With rev-vdW-DF2, we obtain for HfSSe in P3m1, no. 156 (+3% biaxial strain in (0001), no Poisson relaxation) (remark: without LO-TO splitting) a maximum zone-center phonon frequency (no LO-TO splitting) of 274 cm-1. With SevenNet-0 (machine-learned potential), we obtain for HfTaCrN3 in Imm2 (remark: without LO-TO splitting) a maximum zone-center phonon frequency (no LO-TO splitting) of 487 cm-1. Calculations on ordered Hf₀.₅Zr₀.₅O₂ in Cmmm, no. 65 (+2% strain applied along the [001] axis) with PBE (remark: without LO-TO splitting) yield a maximum zone-center phonon frequency (no LO-TO splitting) of 760 cm-1. With PBEsol, we obtain for a freestanding sheet of B₂PN (biaxial in-plane strain ε = -1.5%) (remark: without LO-TO splitting) a maximum zone-center phonon frequency (no LO-TO splitting) of 1313 cm-1. With MACE-MPA-0 (machine-learned potential), we obtain for cubic TiC (+2% strain applied along the [001] axis) (remark: without LO-TO splitting) a maximum zone-center phonon frequency (no LO-TO splitting) of 462 cm-1. With PBEsol, we obtain for Ba₂ScTaO₆ in Pmm2, no. 25 (remark: without LO-TO splitting) a maximum zone-center phonon frequency (no LO-TO splitting) of 750 cm-1. Calculations on CdHgSSe in P3m1 with PET-OMAD-S (machine-learned potential) (remark: without LO-TO splitting) yield a maximum zone-center phonon frequency (no LO-TO splitting) of 255 cm-1. With PET-OMAD-S+D3(BJ) (machine-learned potential), we obtain for SrHfSb₂Te₂ in P4mm, no. 99 (-2.25% isotropic strain within the (100) plane) (remark: without LO-TO splitting) a maximum zone-center phonon frequency (no LO-TO splitting) of 176 cm-1. Calculations on NiB in P6₃/mmc, no. 194 (+1% isotropic strain within the (0001) plane) with PBEsol (remark: without LO-TO splitting) yield a maximum zone-center phonon frequency (no LO-TO splitting) of 1074 cm-1. With PET-OMAD-S (machine-learned potential), we obtain for MgCu2Te3 in P3m1 (remark: without LO-TO splitting) a maximum zone-center phonon frequency (no LO-TO splitting) of 285 cm-1. Calculations on a freestanding sheet of MoSe₂ with SCAN (remark: without LO-TO splitting) yield a maximum zone-center phonon frequency (no LO-TO splitting) of 358 cm-1. With MACE-MPA-0 (machine-learned potential), we obtain for Zr₂Ta₃C₅ in R3̄m, no. 166 (remark: without LO-TO splitting) a maximum zone-center phonon frequency (no LO-TO splitting) of 656 cm-1. Calculations on ordered Si₀.₃₇₅Ge₀.₆₂₅ in P4̄3m, no. 215 with GFN1-xTB (tight binding) (remark: without LO-TO splitting) yield a maximum zone-center phonon frequency (no LO-TO splitting) of 327 cm-1. With PBE+SOC, we obtain for trigonal Te in P3121 (remark: without LO-TO splitting) a maximum zone-center phonon frequency (no LO-TO splitting) of 126 cm-1. As measured, Te (P3121) has a highest zone-centre phonon of 141 cm⁻¹ (Raman at room temperature). With SevenNet-0 (machine-learned potential), we obtain for Ru₂CoIrSi₈ in R3̄m, no. 166 (remark: without LO-TO splitting) a maximum zone-center phonon frequency (no LO-TO splitting) of 336 cm-1. Calculations on Ga₄Al₂P₃As₃ in Cm, no. 8 with PET-OMat-S (machine-learned potential) (remark: without LO-TO splitting) yield a maximum zone-center phonon frequency (no LO-TO splitting) of 412 cm-1.